Calculated properties

ordered In$_{0.8}$Al$_{0.1}$Ga$_{0.1}$P$_{0.6}$Sb$_{0.4}$ [C2], +3% shear, axes [100] and [010] by DFT-HSE06 => calculated lowest direct bandgap 0.580 eV, ΔE vs. the undeformed cell 3.099 meV per atom, shear stress 1.182 GPa
lanthanum platinum oxide La$_4$PtO$_8$ [Cmmm], at 1.5 GPa by DFT-HSE06 => lattice constant a 5.483 Å, unit-cell parameter b 12.58 Å, c-axis lattice parameter 5.360 Å, ρ 7.891 g/cc, ⟨d$_{NN}$⟩ 2.124 Å, smallest first-neighbour distance of oxygen 1.956 Å
C4F6 [R-3m], at 6 GPa by PET-MAD-S 1.6+D3(BJ) (machine-learned potential) => V/N 10.3 Å3/atom
Ga$_3$B$_2$P$_2$Sb$_3$ [I-4m2] by SevenNet-l3i5 (machine-learned potential) (remark: doubtful: it relaxed to a cell whose proportions differ from the given one's by over 8%) => lowest optical-branch frequency at the BZ center (negative for an imaginary mode) 45.64 cm⁻¹
Ba-Cd-Pd compound BaCd$_2$Pd [Cmcm] by DFT-PBEsol => V/N 25.1 Å3/atom
Li₂ZnGeS₂Se₂ [Fmm2] by SevenNet-l3i5 (machine-learned potential) => enthalpy of formation -0.82 eV per atom
α′-Ag3In [Pm-3m], +2.4% uniaxial strain along [111] by DFT-r2SCAN => V/N 18.6 Å3/atom [experiment: unstrained Ag3In (Pm-3m): volume = 17.79 Å³/atom (diffraction)]
Ru-Fe-Zn compound RuFe$_3$Zn$_4$ [P4/mmm] by DFT-HSE06 (remark: doubtful: the cell isn't fully relaxed) => V/N 13.7 Å3/atom